Relaxed structures from a DFT study of interstitial H in Bi2Se3 (R-3m)

They can include metastable forms and reference structures, such as a clean host or a free molecule. Learned potentials proposed many of the starting structures, and made any amorphous part.

A periodic cell (Bi20HSe30, charge +1), relaxed in r2SCAN+rVV10 with forces of up to 0.25 eV/Å left:
51
Lattice="-10.3616 3.5894 0 -4.1447 -4.7858 -9.76 -6.217 -5.9823 9.76" pbc="T T T"
Bi -12.423 -2.383 -7.835
Bi -8.329 -2.339 -7.845
Se -14.485 -3.571 -6.268
Se -10.351 -3.558 -6.282
Se -6.179 -3.582 -6.299
Se -12.406 0.025 -6.282
H -5.068 -4.232 -4.652
Se -16.575 -4.789 -3.472
Se -12.385 -4.808 -3.478
Se -8.286 -4.798 -3.48
Se -10.314 -1.214 -3.465
Se -6.192 -1.161 -3.499
Se -14.557 -1.15 -3.461
Bi -18.65 -5.981 -1.946
Bi -14.483 -5.964 -1.926
Bi -10.34 -6.027 -1.946
Bi -6.275 -6.001 -1.886
Bi -8.22 -2.37 -1.942
Bi -4.142 -2.291 -1.885
Bi -10.35 1.211 -1.921
Bi -12.23 -2.494 -1.84
Se -10.375 -3.565 -0.057
Se -20.709 -7.17 -0.002
Se -16.532 -7.169 0.033
Se -12.418 -7.165 0.008
Se -8.27 -7.165 0.005
Se -14.486 -3.567 -0.007
Se -6.203 -3.577 0.009
Se -12.427 -0.002 -0.01
Se -8.276 0.012 -0.005
Se -4.128 0.031 0.004
Bi -10.335 -8.366 1.929
Bi -16.557 -4.766 1.925
Bi -12.434 -4.78 1.948
Bi -14.472 -1.178 1.921
Bi -10.341 -1.168 1.947
Bi -6.201 -1.184 1.936
Bi -2.047 -1.217 1.912
Bi -8.227 -4.788 1.987
Se -10.341 -5.955 3.481
Se -14.502 -5.946 3.495
Se -6.203 -5.949 3.503
Se -12.413 -2.365 3.485
Se -8.27 -2.369 3.493
Se -4.119 -2.371 3.476
Se -8.288 -7.166 6.289
Se -14.504 -3.584 6.269
Se -10.351 -3.579 6.279
Se -6.191 -3.617 6.257
Bi -12.426 -4.751 7.821
Bi -8.283 -4.767 7.836

A periodic cell (Bi20HSe30, charge -1), relaxed in r2SCAN+rVV10 with forces of up to 0.16 eV/Å left:
51
Lattice="-10.3616 3.5894 0 -4.1447 -4.7858 -9.76 -6.217 -5.9823 9.76" pbc="T T T"
Bi -12.425 -2.408 -7.881
Bi -8.295 -2.406 -7.895
Se -14.514 -3.565 -6.294
Se -10.382 -3.609 -6.325
Se -6.54 -3.768 -6.21
Se -12.1 -0.17 -6.205
H -4.151 -2.383 -5.095
Se -16.595 -4.806 -3.482
Se -12.426 -4.818 -3.498
Se -8.342 -4.846 -3.467
Se -14.515 -1.234 -3.508
Se -10.318 -1.214 -3.483
Se -6.225 -1.18 -3.516
Bi -12.427 -2.386 -1.998
Bi -8.294 -2.402 -1.963
Bi -4.143 -2.414 -1.988
Bi -18.662 -5.957 -1.929
Bi -14.453 -5.993 -1.881
Bi -10.372 -6.006 -1.889
Bi -6.279 -6.04 -1.899
Bi -10.352 1.261 -1.892
Se -16.605 -7.18 -0.038
Se -12.435 -7.189 0.02
Se -8.295 -7.191 0.004
Se -14.491 -3.565 -0.044
Se -10.336 -3.567 -0.038
Se -6.177 -3.582 -0.048
Se -12.44 -0.021 -0.045
Se -8.273 -0.02 -0.039
Se -4.15 -0.006 -0.044
Se -0.015 0.004 -0.003
Bi -8.269 -4.762 1.847
Bi -16.543 -4.791 1.872
Bi -12.416 -4.766 1.862
Bi -14.515 -1.204 1.897
Bi -10.357 -1.178 1.906
Bi -6.205 -1.206 1.897
Bi -2.087 -1.214 1.861
Bi -10.351 -8.385 2.844
Se -14.445 -5.969 3.433
Se -12.435 -2.365 3.449
Se -8.273 -2.366 3.444
Se -4.153 -2.424 3.45
Se -6.226 -5.983 3.453
Se -10.331 -5.623 3.529
Se -8.255 -7.156 6.281
Se -14.516 -3.574 6.251
Se -10.34 -3.558 6.303
Se -6.231 -3.587 6.262
Bi -12.439 -4.765 7.787
Bi -8.258 -4.766 7.872

A periodic cell (Bi20HSe30, atomic moments summing to 0.7 μB), relaxed in r2SCAN+rVV10 with forces of up to 0.21 eV/Å left:
51
Lattice="-10.3616 3.5894 0 -4.1447 -4.7858 -9.76 -6.217 -5.9823 9.76" pbc="T T T"
Bi -12.429 -2.421 -7.892
Bi -8.303 -2.407 -7.891
Se -14.496 -3.568 -6.323
Se -10.372 -3.593 -6.335
Se -6.543 -3.783 -6.187
Se -12.117 -0.17 -6.197
H -4.167 -2.35 -5.025
Se -16.58 -4.824 -3.459
Se -12.4 -4.838 -3.475
Se -8.293 -4.836 -3.487
Se -14.516 -1.229 -3.498
Se -10.357 -1.199 -3.512
Se -6.216 -1.191 -3.504
Bi -12.426 -2.381 -2.015
Bi -8.298 -2.387 -1.999
Bi -4.132 -2.413 -1.973
Bi -18.651 -5.964 -1.923
Bi -14.451 -6.011 -1.903
Bi -10.346 -6.014 -1.904
Bi -6.258 -6.045 -1.903
Bi -10.358 1.266 -1.888
Se -6.212 -3.581 -0.063
Se -12.451 -0.028 -0.051
Se -16.576 -7.174 -0.032
Se -12.419 -7.165 0.006
Se -8.284 -7.184 0.007
Se -14.506 -3.585 -0.05
Se -10.346 -3.579 -0.046
Se -8.274 -0.018 -0.04
Se -4.14 -0.009 -0.039
Se -10.366 3.581 -0.002
Bi -8.27 -4.76 1.843
Bi -16.553 -4.78 1.866
Bi -12.436 -4.75 1.852
Bi -14.518 -1.19 1.895
Bi -10.361 -1.181 1.893
Bi -6.202 -1.203 1.893
Bi -2.084 -1.227 1.856
Bi -10.365 -8.367 2.914
Se -14.47 -5.971 3.41
Se -6.23 -5.971 3.433
Se -8.279 -2.361 3.416
Se -4.145 -2.414 3.437
Se -12.441 -2.347 3.426
Se -10.355 -5.578 3.548
Se -8.269 -7.161 6.297
Se -14.518 -3.575 6.285
Se -10.332 -3.606 6.3
Se -6.221 -3.604 6.293
Bi -12.442 -4.778 7.794
Bi -8.256 -4.788 7.88

A periodic cell (Bi20HSe30, charge +1), relaxed in r2SCAN+rVV10 with forces of up to 0.42 eV/Å left:
51
Lattice="-10.3616 3.5894 0 -4.1447 -4.7858 -9.76 -6.217 -5.9823 9.76" pbc="T T T"
Bi -12.423 -2.416 -7.856
Bi -8.295 -2.374 -7.815
Se -14.49 -3.596 -6.286
Se -10.347 -3.59 -6.288
Se -6.205 -3.588 -6.258
Se -12.44 -0.018 -6.296
H -13.977 -1.039 -4.719
Se -16.616 -4.834 -3.487
Se -12.429 -4.8 -3.489
Se -8.315 -4.836 -3.483
Se -10.339 -1.243 -3.474
Se -6.189 -1.186 -3.492
Se -14.484 -1.223 -3.307
Bi -18.682 -6.045 -1.953
Bi -10.4 -6.019 -1.955
Bi -14.516 -5.986 -1.926
Bi -12.279 -2.469 -1.856
Bi -8.229 -2.409 -1.929
Bi -4.113 -2.235 -1.87
Bi -10.358 1.179 -1.92
Bi -6.42 -6.122 -1.846
Se -16.562 -7.181 0.005
Se -12.434 -7.179 0
Se -8.277 -7.206 -0.024
Se -14.514 -3.607 0.018
Se -10.316 -3.618 -0.002
Se -6.187 -3.616 -0.018
Se -12.418 -0.01 0.006
Se -8.275 -0.021 -0.02
Se -4.135 0.015 -0.008
Se -10.362 3.571 -0.009
Bi -16.521 -4.79 1.923
Bi -12.405 -4.794 1.937
Bi -14.471 -1.209 1.926
Bi -10.338 -1.211 1.921
Bi -6.203 -1.22 1.928
Bi -2.057 -1.226 1.929
Bi -10.397 -8.408 1.967
Bi -8.229 -4.798 1.968
Se -14.481 -5.978 3.498
Se -10.329 -5.986 3.482
Se -6.178 -5.989 3.494
Se -12.402 -2.39 3.482
Se -8.262 -2.399 3.487
Se -4.126 -2.393 3.479
Se -14.521 -3.63 6.247
Se -6.211 -3.619 6.245
Se -8.274 -7.169 6.275
Se -10.359 -3.59 6.266
Bi -12.439 -4.761 7.81
Bi -8.278 -4.761 7.816

A periodic cell (Bi20HSe30, charge +1), relaxed in r2SCAN+rVV10 with forces of up to 0.19 eV/Å left:
51
Lattice="-10.3616 3.5894 0 -4.1447 -4.7858 -9.76 -6.217 -5.9823 9.76" pbc="T T T"
Bi -12.424 -2.389 -7.865
Bi -8.301 -2.354 -7.814
Se -14.503 -3.58 -6.306
Se -10.359 -3.577 -6.295
Se -6.217 -3.582 -6.273
Se -12.435 0.003 -6.289
H -14.466 -1.479 -4.758
Se -16.61 -4.811 -3.501
Se -12.425 -4.801 -3.504
Se -8.309 -4.814 -3.496
Se -10.346 -1.229 -3.488
Se -6.211 -1.156 -3.508
Se -14.501 -1.191 -3.295
Bi -18.68 -6.012 -1.956
Bi -10.383 -6.009 -1.964
Bi -6.375 -6.083 -1.864
Bi -14.517 -5.969 -1.938
Bi -12.281 -2.483 -1.863
Bi -8.245 -2.389 -1.947
Bi -4.142 -2.158 -1.865
Bi -10.377 1.189 -1.932
Se -16.57 -7.167 -0.006
Se -12.44 -7.168 -0.008
Se -8.296 -7.194 -0.015
Se -14.511 -3.59 -0.005
Se -10.335 -3.596 -0.012
Se -6.2 -3.594 -0.024
Se -12.442 -0.001 -0.019
Se -8.291 -0.001 -0.026
Se -4.151 0.028 -0.03
Bi -16.564 -4.782 1.917
Bi -12.421 -4.782 1.931
Bi -14.49 -1.196 1.911
Bi -10.357 -1.207 1.902
Bi -6.223 -1.208 1.925
Bi -2.073 -1.211 1.912
Bi -10.388 -8.388 1.952
Bi -8.248 -4.796 1.96
Se -14.501 -5.969 3.488
Se -10.348 -5.971 3.48
Se -6.199 -5.975 3.487
Se -12.421 -2.379 3.472
Se -8.283 -2.385 3.476
Se -4.141 -2.385 3.467
Se -14.538 -3.601 6.239
Se -6.214 -3.597 6.234
Se -8.291 -7.144 6.265
Se -10.372 -3.573 6.252
Bi -12.462 -4.732 7.793
Bi -8.284 -4.736 7.801
Se -6.228 -5.983 9.742

A periodic cell (Bi20HSe30, charge +1), relaxed in r2SCAN+rVV10 with forces of up to 0.53 eV/Å left:
51
Lattice="-10.3616 3.5894 0 -4.1447 -4.7858 -9.76 -6.217 -5.9823 9.76" pbc="T T T"
Se -14.48 -1.207 -9.717
Bi -12.382 -2.408 -7.78
Bi -8.232 -2.399 -7.735
Se -14.461 -3.603 -6.233
Se -10.326 -3.607 -6.233
Se -6.162 -3.606 -6.226
Se -12.388 -0.009 -6.221
Se -14.5 -1.258 -3.467
Se -6.214 -1.24 -3.466
Se -16.541 -4.829 -3.425
Se -12.4 -4.813 -3.431
Se -8.274 -4.808 -3.43
Se -10.35 -1.215 -3.448
Bi -14.458 -6.014 -1.882
Bi -6.202 -6.014 -1.882
Bi -4.167 -2.476 -1.929
Bi -12.417 -2.407 -1.896
Bi -8.282 -2.398 -1.895
Bi -10.373 1.181 -1.894
Bi -18.528 -6.037 -1.806
Bi -10.326 -5.92 -1.825
Se -16.529 -7.214 0.049
Se -12.397 -7.219 0.044
Se -14.479 -3.612 0.039
Se -10.34 -3.596 0.042
Se -6.196 -3.605 0.041
Se -12.403 -0.015 0.045
Se -8.267 -0.014 0.044
Se -4.088 -0.009 -0.018
Se -8.248 -7.197 0.063
Bi -14.481 -1.241 1.936
Bi -10.311 -8.394 1.984
Bi -16.543 -4.814 1.987
Bi -12.4 -4.813 1.973
Bi -8.256 -4.825 1.973
Bi -10.362 -1.204 1.961
Bi -6.264 -1.242 2.003
Bi -1.977 -1.213 1.969
Se -14.458 -5.995 3.545
Se -10.322 -5.984 3.528
Se -6.183 -5.99 3.522
Se -12.403 -2.403 3.513
Se -8.252 -2.392 3.54
Se -4.106 -2.396 3.475
H -5.189 -3.029 5.249
Se -8.315 -7.224 6.327
Se -14.503 -3.596 6.312
Se -10.372 -3.64 6.332
Se -6.12 -3.589 6.36
Bi -12.482 -4.812 7.832
Bi -8.48 -4.923 8.003

A periodic cell (Bi38HSe57, charge +1), relaxed in r2SCAN+rVV10:
96
Lattice="-4.1447 9.5717 -9.76 -14.5063 3.5894 0 -4.1447 11.9646 9.76" pbc="T T T"
Se -18.632 13.154 -9.753
Bi -8.324 11.976 -7.871
Bi -16.574 11.95 -7.826
Bi -12.427 11.953 -7.818
Se -4.132 7.169 -6.265
Se -14.493 10.762 -6.255
Se -10.346 10.763 -6.275
Se -6.195 10.757 -6.298
Se -16.566 14.346 -6.262
Se -12.421 14.355 -6.262
Se -8.279 14.353 -6.268
H -5.022 10.08 -4.63
Se -10.34 5.962 -3.485
Se -6.211 5.972 -3.47
Se -16.521 9.542 -3.465
Se -12.4 9.552 -3.501
Se -8.283 9.559 -3.473
Se -14.452 13.129 -3.464
Se -10.309 13.164 -3.503
Se -6.2 13.177 -3.473
Se -12.42 16.745 -3.483
Se -16.569 16.76 -3.468
Se -8.275 16.754 -3.489
Se -4.179 9.597 -3.446
Bi -14.455 8.3 -1.955
Bi -12.342 11.962 -1.952
Bi -12.413 4.76 -1.918
Bi -8.289 4.766 -1.942
Bi -4.12 4.781 -1.919
Bi -6.284 8.333 -1.869
Bi -10.357 8.366 -1.928
Bi -8.259 11.962 -1.91
Bi -14.483 15.549 -1.914
Bi -18.641 15.649 -1.872
Bi -10.339 15.555 -1.927
Bi -6.209 15.577 -1.924
Bi -12.417 19.134 -1.929
Bi -8.272 19.143 -1.927
Bi -16.549 19.158 -1.923
Bi -16.354 11.843 -1.809
Se -14.498 10.765 -0.051
Se -10.346 3.588 0.02
Se -6.185 3.58 0.027
Se -2.049 3.583 0.003
Se -12.41 7.171 0.013
Se -8.28 7.168 0.01
Se -4.123 7.179 -0.003
Se -10.341 10.754 0.005
Se -6.207 10.762 0.017
Se -16.567 14.34 -0.007
Se -12.415 14.343 -0.007
Se -8.273 14.354 0.003
Se -14.49 17.936 -0.001
Se -10.346 17.935 0.003
Se -18.636 17.952 0.005
Se -20.707 21.535 0.012
Se -16.561 21.536 0.013
Se -12.415 21.534 0.006
Bi -10.357 5.946 1.947
Bi -14.478 5.982 1.911
Bi -6.2 5.99 1.941
Bi -16.584 9.555 1.95
Bi -8.258 9.582 1.937
Bi -4.123 9.566 1.934
Bi -10.344 13.158 1.927
Bi -6.203 13.159 1.948
Bi -16.559 16.738 1.933
Bi -12.412 16.743 1.925
Bi -8.272 16.736 1.937
Bi -14.493 20.327 1.933
Bi -10.348 20.31 1.921
Bi -12.369 9.537 1.992
Bi -14.489 13.176 1.951
Bi -18.633 20.351 1.955
Se -14.489 8.371 3.49
Se -10.349 8.369 3.514
Se -6.202 8.379 3.498
Se -16.56 11.959 3.491
Se -12.417 11.958 3.491
Se -8.274 11.964 3.497
Se -18.632 15.547 3.49
Se -14.488 15.545 3.495
Se -10.347 15.545 3.489
Se -6.2 15.553 3.501
Se -16.559 19.13 3.492
Se -12.417 19.128 3.486
Se -14.489 10.772 6.279
Se -10.341 10.771 6.274
Se -6.202 10.76 6.276
Se -16.558 14.347 6.28
Se -12.419 14.345 6.275
Se -8.273 14.353 6.28
Se -18.624 17.902 6.257
Bi -14.487 13.148 7.841
Bi -6.207 13.147 7.834
Bi -10.342 13.155 7.835

A periodic cell (Bi38HSe57, charge -1), relaxed in r2SCAN+rVV10:
96
Lattice="-4.1447 9.5717 -9.76 -14.5063 3.5894 0 -4.1447 11.9646 9.76" pbc="T T T"
Bi -8.285 11.95 -7.844
Bi -16.582 11.952 -7.839
Bi -12.429 11.97 -7.841
Se -4.148 7.182 -6.277
Se -14.495 10.779 -6.276
Se -10.361 10.766 -6.286
Se -6.225 10.753 -6.277
Se -16.593 14.323 -6.294
Se -8.285 14.322 -6.295
Se -12.434 14.371 -6.295
Se -10.347 6.004 -3.47
Se -6.221 6.009 -3.461
Se -16.578 9.58 -3.503
Se -12.409 9.571 -3.468
Se -8.293 9.573 -3.456
Se -4.178 9.578 -3.462
Se -10.342 13.14 -3.468
Se -6.226 13.134 -3.456
Se -14.498 13.16 -3.494
Se -16.629 16.722 -3.452
Se -12.417 16.731 -3.496
Se -8.242 16.731 -3.469
Bi -12.42 4.785 -1.952
Bi -16.562 11.983 -1.963
Bi -14.52 15.539 -1.96
Bi -8.284 4.849 -1.872
Bi -4.141 4.806 -1.924
Bi -14.5 8.386 -1.948
Bi -10.34 8.39 -1.871
Bi -6.23 8.39 -1.868
Bi -12.381 11.94 -1.873
Bi -8.281 11.944 -1.874
Bi -10.355 15.542 -1.941
Bi -6.19 15.546 -1.929
Bi -16.578 19.121 -1.948
Bi -12.431 19.14 -1.948
Bi -8.262 19.142 -1.93
Bi -18.706 15.518 -1.847
Se -10.37 3.553 -0.026
Se -6.204 3.567 -0.016
Se -2.068 3.592 -0.005
Se -12.456 7.162 -0.017
Se -8.297 7.175 0.025
Se -4.137 7.193 -0.006
Se -14.532 10.774 -0.021
Se -10.368 10.766 0.024
Se -16.54 14.363 -0.007
Se -12.43 14.386 -0.026
Se -8.277 14.374 -0.007
Se -18.608 17.965 0.005
Se -14.498 17.96 -0.019
Se -10.35 17.951 -0.016
Se -20.708 21.525 -0.011
Se -12.42 21.519 -0.022
Se -16.561 21.55 -0.022
Se -6.24 10.757 0.055
Bi -14.516 5.971 1.93
Bi -10.379 5.959 1.885
Bi -6.197 5.971 1.887
Bi -16.578 9.563 1.926
Bi -12.452 9.56 1.881
Bi -4.115 9.564 1.887
Bi -14.477 13.154 1.925
Bi -10.358 13.189 1.886
Bi -6.202 13.183 1.89
Bi -16.572 16.746 1.925
Bi -12.434 16.762 1.912
Bi -8.279 16.764 1.919
Bi -14.506 20.336 1.902
Bi -10.366 20.336 1.908
Bi -18.635 20.353 1.92
Bi -8.284 9.571 2.862
Se -14.533 8.369 3.468
Se -12.405 11.948 3.467
Se -16.535 11.971 3.465
Se -18.646 15.555 3.47
Se -14.488 15.552 3.482
Se -10.375 15.584 3.461
Se -6.185 15.587 3.464
Se -16.564 19.147 3.48
Se -12.437 19.152 3.475
Se -10.677 8.185 3.56
Se -5.893 8.194 3.572
Se -8.279 12.334 3.569
H -8.289 9.573 4.673
Se -14.497 10.75 6.249
Se -10.36 10.77 6.267
Se -6.185 10.779 6.28
Se -16.566 14.357 6.251
Se -12.422 14.367 6.268
Se -8.276 14.403 6.29
Se -18.643 17.952 6.259
Bi -14.476 13.162 7.794
Bi -10.376 13.173 7.811
Bi -6.208 13.173 7.829
Se -18.646 15.548 9.748

A periodic cell (Bi20HSe30, charge +1), relaxed in HSE06 with forces of up to 0.36 eV/Å left:
51
Lattice="-10.3616 3.5894 0 -4.1447 -4.7858 -9.76 -6.217 -5.9823 9.76" pbc="T T T"
Bi -8.33 -2.337 -7.867
Bi -12.418 -2.383 -7.845
Se -6.193 -3.572 -6.353
Se -14.482 -3.57 -6.297
Se -10.346 -3.558 -6.317
Se -12.411 0.022 -6.316
H -5.011 -4.259 -4.574
Se -6.189 -1.148 -3.468
Se -16.587 -4.787 -3.443
Se -12.379 -4.812 -3.449
Se -8.293 -4.801 -3.449
Se -10.298 -1.219 -3.434
Se -14.568 -1.143 -3.427
Bi -18.659 -5.984 -1.941
Bi -14.488 -5.956 -1.914
Bi -10.348 -6.038 -1.943
Bi -6.3 -6.005 -1.873
Bi -8.207 -2.365 -1.933
Bi -4.143 -2.275 -1.872
Bi -10.352 1.209 -1.904
Bi -12.194 -2.511 -1.818
Se -10.382 -3.559 -0.07
Se -20.711 -7.175 -0.006
Se -16.537 -7.16 0.028
Se -12.424 -7.16 0.002
Se -8.269 -7.165 -0.003
Se -14.487 -3.567 -0.006
Se -6.199 -3.576 0.013
Se -12.428 -0.002 -0.008
Se -8.277 0.01 -0.005
Se -4.13 0.029 -0.004
Bi -10.347 -8.372 1.92
Bi -16.557 -4.77 1.909
Bi -12.444 -4.781 1.938
Bi -14.462 -1.174 1.9
Bi -10.342 -1.161 1.944
Bi -6.199 -1.19 1.925
Bi -2.043 -1.211 1.902
Bi -8.219 -4.796 1.985
Se -10.345 -5.959 3.448
Se -4.116 -2.371 3.442
Se -14.503 -5.948 3.464
Se -6.208 -5.946 3.469
Se -12.414 -2.366 3.455
Se -8.268 -2.372 3.462
Se -8.289 -7.161 6.322
Se -14.511 -3.586 6.297
Se -10.355 -3.574 6.312
Se -6.193 -3.619 6.28
Bi -8.286 -4.763 7.846
Bi -12.432 -4.741 7.832

A periodic cell (Bi20HSe30, charge -1), relaxed in HSE06:
51
Lattice="-10.3616 3.5894 0 -4.1447 -4.7858 -9.76 -6.217 -5.9823 9.76" pbc="T T T"
Bi -12.416 -2.41 -7.894
Bi -8.294 -2.411 -7.909
Se -10.378 -3.607 -6.37
Se -14.511 -3.563 -6.345
Se -6.543 -3.766 -6.239
Se -12.09 -0.173 -6.23
H -4.153 -2.385 -5.115
Se -14.505 -1.218 -3.471
Se -10.335 -1.213 -3.454
Se -6.211 -1.19 -3.479
Se -16.607 -4.809 -3.434
Se -12.43 -4.823 -3.449
Se -8.334 -4.842 -3.433
Bi -12.431 -2.382 -1.983
Bi -8.301 -2.393 -1.955
Bi -4.145 -2.416 -1.964
Bi -18.662 -5.956 -1.908
Bi -14.457 -6.004 -1.872
Bi -10.368 -5.999 -1.878
Bi -6.277 -6.039 -1.886
Bi -10.358 1.265 -1.875
Se -16.605 -7.183 -0.035
Se -12.451 -7.181 0.013
Se -8.279 -7.178 -0.002
Se -14.494 -3.568 -0.045
Se -10.331 -3.566 -0.039
Se -6.18 -3.583 -0.049
Se -12.438 -0.022 -0.041
Se -8.275 -0.018 -0.042
Se -4.148 -0.003 -0.04
Se -0.019 -0.009 -0.006
Bi -8.267 -4.758 1.834
Bi -2.088 -1.211 1.846
Bi -16.537 -4.795 1.86
Bi -12.417 -4.763 1.851
Bi -14.515 -1.2 1.881
Bi -10.353 -1.179 1.889
Bi -6.207 -1.209 1.879
Bi -10.348 -8.389 2.85
Se -14.447 -5.97 3.39
Se -6.221 -5.981 3.407
Se -12.43 -2.361 3.401
Se -8.272 -2.366 3.399
Se -4.152 -2.414 3.404
Se -10.327 -5.622 3.496
Se -8.267 -7.16 6.325
Se -14.517 -3.572 6.305
Se -10.342 -3.579 6.334
Se -6.233 -3.588 6.317
Bi -12.438 -4.77 7.8
Bi -8.264 -4.769 7.89

A periodic cell (Bi20HSe30, net moment 1 μB), relaxed in HSE06:
51
Lattice="-10.3616 3.5894 0 -4.1447 -4.7858 -9.76 -6.217 -5.9823 9.76" pbc="T T T"
Bi -12.416 -2.384 -7.857
Bi -8.317 -2.348 -7.87
Se -6.182 -3.583 -6.353
Se -14.485 -3.573 -6.321
Se -10.346 -3.558 -6.336
Se -12.415 0.023 -6.335
H -5.041 -4.244 -4.585
Se -16.578 -4.786 -3.424
Se -12.381 -4.806 -3.424
Se -8.285 -4.796 -3.432
Se -10.31 -1.218 -3.413
Se -6.191 -1.155 -3.446
Se -14.572 -1.144 -3.424
Bi -18.655 -5.979 -1.928
Bi -14.489 -5.955 -1.907
Bi -10.34 -6.032 -1.93
Bi -6.294 -6.003 -1.861
Bi -8.216 -2.367 -1.922
Bi -4.144 -2.28 -1.861
Bi -10.355 1.21 -1.9
Bi -12.21 -2.501 -1.805
Se -10.376 -3.566 -0.065
Se -20.708 -7.172 -0.007
Se -16.537 -7.165 0.03
Se -12.419 -7.162 0
Se -8.273 -7.162 0.001
Se -14.492 -3.564 -0.003
Se -6.201 -3.578 0.011
Se -12.429 -0.003 -0.007
Se -8.271 0.013 -0.007
Se -4.126 0.028 -0.005
Bi -10.344 -8.374 1.905
Bi -16.56 -4.769 1.901
Bi -12.437 -4.785 1.929
Bi -14.467 -1.178 1.897
Bi -10.335 -1.164 1.933
Bi -6.194 -1.187 1.909
Bi -2.045 -1.212 1.888
Bi -8.227 -4.791 1.982
Se -14.505 -5.954 3.437
Se -10.352 -5.961 3.43
Se -6.207 -5.951 3.447
Se -12.41 -2.37 3.428
Se -8.264 -2.363 3.441
Se -4.117 -2.369 3.422
Se -8.286 -7.162 6.341
Se -14.506 -3.585 6.321
Se -10.349 -3.569 6.332
Se -6.192 -3.616 6.303
Bi -12.432 -4.744 7.842
Bi -8.287 -4.763 7.854

A periodic cell (Bi20HSe30, net moment 1 μB), relaxed in HSE06:
51
Lattice="-10.3616 3.5894 0 -4.1447 -4.7858 -9.76 -6.217 -5.9823 9.76" pbc="T T T"
Bi -12.425 -2.424 -7.897
Bi -8.297 -2.41 -7.896
Se -10.365 -3.598 -6.36
Se -14.492 -3.574 -6.343
Se -6.536 -3.778 -6.195
Se -12.131 -0.166 -6.212
H -4.165 -2.347 -5.048
Se -12.398 -4.836 -3.466
Se -8.303 -4.835 -3.474
Se -14.505 -1.23 -3.473
Se -10.36 -1.204 -3.497
Se -6.229 -1.185 -3.484
Se -16.581 -4.818 -3.442
Bi -12.42 -2.381 -2.005
Bi -8.308 -2.387 -1.993
Bi -4.14 -2.413 -1.963
Bi -18.649 -5.963 -1.911
Bi -14.443 -6.014 -1.891
Bi -10.354 -6.009 -1.892
Bi -6.266 -6.045 -1.892
Bi -10.356 1.276 -1.879
Se -6.219 -3.582 -0.062
Se -16.569 -7.176 -0.027
Se -12.42 -7.162 0.003
Se -8.275 -7.179 0.005
Se -14.512 -3.59 -0.049
Se -10.344 -3.578 -0.045
Se -12.449 -0.023 -0.05
Se -8.273 -0.02 -0.044
Se -4.137 -0.007 -0.035
Se -10.37 3.57 -0.006
Bi -12.429 -4.754 1.839
Bi -8.273 -4.757 1.836
Bi -16.548 -4.787 1.861
Bi -14.52 -1.194 1.88
Bi -10.354 -1.188 1.884
Bi -6.201 -1.21 1.88
Bi -2.086 -1.228 1.857
Bi -10.369 -8.364 2.921
Se -14.462 -5.972 3.393
Se -6.232 -5.976 3.408
Se -12.442 -2.355 3.397
Se -8.272 -2.364 3.398
Se -4.151 -2.424 3.411
Se -10.359 -5.584 3.532
Se -8.27 -7.154 6.326
Se -14.514 -3.571 6.302
Se -10.336 -3.599 6.318
Se -6.217 -3.597 6.314
Bi -12.441 -4.772 7.801
Bi -8.26 -4.777 7.891

A periodic cell (Bi20HSe30, charge +1), relaxed in DD-RSH-CAM with forces of up to 0.29 eV/Å left:
51
Lattice="-10.3616 3.5894 0 -4.1447 -4.7858 -9.76 -6.217 -5.9823 9.76" pbc="T T T"
Bi -8.327 -2.34 -7.862
Bi -12.419 -2.383 -7.839
Se -14.483 -3.569 -6.281
Se -10.346 -3.556 -6.302
Se -6.193 -3.57 -6.333
Se -12.412 0.022 -6.299
H -5.019 -4.255 -4.587
Se -16.585 -4.786 -3.461
Se -12.381 -4.809 -3.463
Se -8.289 -4.801 -3.466
Se -6.188 -1.154 -3.483
Se -10.302 -1.22 -3.448
Se -14.562 -1.148 -3.444
Bi -18.658 -5.982 -1.948
Bi -14.488 -5.957 -1.922
Bi -10.345 -6.035 -1.948
Bi -6.294 -6.004 -1.879
Bi -8.211 -2.367 -1.938
Bi -4.142 -2.281 -1.879
Bi -10.351 1.21 -1.912
Bi -12.202 -2.506 -1.823
Se -10.379 -3.562 -0.067
Se -20.711 -7.172 -0.006
Se -16.54 -7.161 0.027
Se -12.422 -7.159 0.001
Se -8.271 -7.164 -0.001
Se -14.486 -3.568 -0.004
Se -6.199 -3.577 0.013
Se -12.426 -0.002 -0.005
Se -8.276 0.01 -0.005
Se -4.131 0.029 -0.004
Bi -10.346 -8.37 1.924
Bi -16.559 -4.77 1.917
Bi -12.443 -4.781 1.946
Bi -14.465 -1.175 1.91
Bi -6.199 -1.189 1.931
Bi -2.044 -1.209 1.907
Bi -8.221 -4.794 1.991
Bi -10.341 -1.163 1.951
Se -10.344 -5.958 3.465
Se -14.504 -5.948 3.478
Se -6.207 -5.947 3.487
Se -12.413 -2.365 3.472
Se -8.267 -2.371 3.479
Se -4.116 -2.369 3.459
Se -8.288 -7.164 6.305
Se -14.511 -3.587 6.281
Se -10.355 -3.575 6.295
Se -6.195 -3.619 6.263
Bi -8.286 -4.764 7.839
Bi -12.431 -4.744 7.825
